Al$_{3}$As$_{4}$In$_{4}$P$_{3}$ (R3m, No. 160), at 1.5 GPa by MACE-MPA-0 (machine-learned potential) -> atomic volume 25.0 Å³/atom
simple hexagonal Sn by GFN1-xTB (tight binding) -> atomic volume 22.4 Å³/atom [experiment: Sn (I41/amd): volume = 27.05 Å³/atom (diffraction)]
MnFeNi6 (P4/mmm), at 4 GPa by MEAM (force field) -> atomic volume 11.0 Å³/atom
C$_{6}$H$_{2}$Cl$_{2}$O$_{4}$ (P2$_{1}$/c, No. 14), biaxial ε$_{∥}$ = +1%, (001) plane by HSE06+D3 -> atomic volume 12.8 Å³/atom [experiment: unstrained C6H2Cl2O4 (P21/c): volume = 12.31 Å³/atom (100 K, diffraction)]
HfZrC2 (P-3m1) by MACE-MPA-0 (machine-learned potential) -> atomic volume 12.9 Å³/atom
CuNiPdSi$_{3}$Y$_{3}$ (P$\bar{6}$, No. 174), biaxial ε$_{∥}$ = -2.4%, (0001) plane by CHGNet 0.3.0 (machine-learned potential) -> atomic volume 17.6 Å³/atom
CoLaSn$_{6}$ (P4/mmm, No. 123) by DFT-HSE06 -> atomic volume 26.1 Å³/atom
SbSnV$_{6}$ (Pm$\bar{3}$, No. 200) by SevenNet-0 (machine-learned potential) -> atomic volume 15.2 Å³/atom
CuPtRhTi (Pmmm, No. 47), at 6 GPa by LDA+SOC -> atomic volume 12.9 Å³/atom
Mg$_{4}$Nb$_{2}$O$_{9}$ (P3, No. 143) by DFT-PBEsol -> atomic volume 10.9 Å³/atom [experiment: Mg4Nb2O9 (P-3c1): volume = 10.79 Å³/atom (diffraction)]
InNNi$_{2}$Sc (P4/mmm, No. 123) by DFT-PBEsol -> atomic volume 13.3 Å³/atom
MnTl$_{12}$ (Im$\bar{3}$, No. 204) by DFT-r2SCAN -> atomic volume 29.0 Å³/atom
Cd$_{4}$MgO$_{5}$ (I4/m, No. 87), uniaxially strained by -2% along [100] by MACE-MPA-0 (machine-learned potential) -> atomic volume 12.8 Å³/atom
coesite (O$_{2}$Si) by DFT-HSE06 -> atomic volume 11.6 Å³/atom [experiment: volume = 11.38 Å³/atom (diffraction)]
AgCu$_{4}$Ni$_{5}$Sb$_{2}$ (Cm, No. 8) by MACE-MPA-0 (machine-learned potential) -> atomic volume 13.4 Å³/atom
Ag$_{3}$Pt$_{4}$Sn (I4/mmm, No. 139), biaxial ε$_{∥}$ = -2.4%, (110) plane by DFT-r2SCAN -> atomic volume 16.2 Å³/atom